First-principles data

| compound | space group | system | theory | result | experimental value |
|---|---|---|---|---|---|
| HgPtBa | #129 | - | r2SCAN | mass density 10.65 g/cm3; E$_{coh}$ 3.36 eV per atom; D(E$_{F}$) 0.162 per eV per atom | - |
| NV⁻ in 3C-SiC at (+2, +2, −1)% strain | - | - | r2SCAN with broken-symmetry determinants | energy of the singlet state above the triplet 0.17 eV | - |
| Ba2CuO2Br | R-3m | (10-14) surface | r2SCAN+rVV10 | surface energy 0.49 J m⁻² | - |
| InTlCl$_{4}$ | #121 | - | HSE06 | theoretical direct band gap 5.02 eV | - |
| Zr3Rh4Cd2 | I4/mmm | (001) surface | r2SCAN+rVV10 | E$_{vac}$ − E$_{F}$ 3.29 eV | - |
| NbBa$_{2}$RbO$_{5}$ | #140 | - | r2SCAN | net magnetic moment μ 0.00 μB/atom | - |
| yttrium oxyfluoride (YOF) | #164 | - | r2SCAN | average volume per atom 13.5 Å³ per atom | YOF (R-3m): volume 13.10 Å³/atom (diffraction) |
| ThNi | P21/m | (10-1) surface, no spin | PBE | E$_{vac}$ − E$_{F}$ 3.05 eV | - |
| OV (q = 0) in 3C-SiC with strain components (+1.5%, +1.5%, +1%) | - | - | VASP (PBE, k-mesh) | 0–0 transition energy 0.9543 eV; HR parameter S 0.999; linear Stark dipole along the z axis -1.27 D | - |
| ScCuSe$_{2}$ | #156 | - | r2SCAN | optical dielectric constant calculated with r2SCAN 10.57 | - |
| Ni$_{2}$TbGeP | #107 | - | r2SCAN | ΔE$_{f}$ -0.93 eV per atom | - |
| Ba$_{2}$CsBr$_{5}$ | #14 | - | HSE06 | theoretical direct band gap 5.63 eV | - |
| cesium hexachlorogermanate (Cs$_{2}$GeCl$_{6}$) | #225 | (1 1 1) slab | HSE06, with the vacuum from r2SCAN+rVV10 | IP (HSE06) 7.42 eV; depth of the HSE06 conduction band edge below the vacuum level at the most stable surface 4.01 eV | - |
| ThNiCuGe2 | I-4m2 | - | r2SCAN | net magnetic moment μ 0.00 μB/atom | - |
| BAs grown in a hydrogen ambient (10^0 bar, 900 °C, anion share 1) with Be at a doping level of 10^19.34 cm⁻³ | - | - | Our DFT code (r2SCAN) | log₁₀ of the valence-band hole concentration in cm⁻³ 19.34; acceptor ionisation energy 0.0464 eV; solid solubility as log10(atoms/cm³) 19.52; supersaturation (μ − μ$_{sat}$) -0.0882 eV | - |
| Nb$_{2}$CCl$_{2}$ | #166 | - | optB86b-vdW | average volume per atom 15.9 Å³ per atom | - |
| Ge, doped with 10^18.1 cm⁻³ Ga, grown at 575 °C | - | - | VASP (PBEsol with hybrid band edges) | log₁₀ of the valence-band hole concentration in cm⁻³ 18.10; supersaturation (μ − μ$_{sat}$) -0.848 eV | - |
| GaN: GaN with 2 Ga and 1 Mg added, in charge state +2, structure b66c9e | - | - | Our DFT code (PBEsol) | energy relative to the initial configuration 0.88 eV | - |
| CdSbBO$_{5}$ | #15 | - | HSE06 | theoretical E$_{g}$ 3.93 eV | - |
| TaAgTe$_{3}$ | #63 | - | r2SCAN+rVV10 | ΔE$_{f}$ -0.25 eV per atom | - |
| AlAg$_{2}$Sc(1 1 0) slab | #225 | - | r2SCAN+rVV10 | E$_{vac}$ − E$_{F}$ 4.05 eV | - |
| AlNaGe | #129 | - | r2SCAN | average volume per atom 21.1 Å³ per atom | volume 21.46 Å³/atom (diffraction) |
| CaAl4O7 | C2/c | gap: HSE06, wavelength: 589, thickness: 500 | r2SCAN+rVV10 with independent particles and HSE06's gap, at long wavelengths | long-wavelength refractive index (IPA) 1.61; Δn(ω→0) in the IPA 0.021 | refractive index 1.64 (single crystal, approximate, 0.4% Nd), size of the birefringence 0.035 (monoclinic, single crystal, at 589 nm) |
| spinel cadmium thioaluminate | #227 | - | the study of doping limits (r2SCAN, against HSE06's band edges) | n-type dopability limit below the conduction-band minimum (CBM) 0.54 eV; p-type Fermi level limit above E$_{v}$ 1.31 eV | - |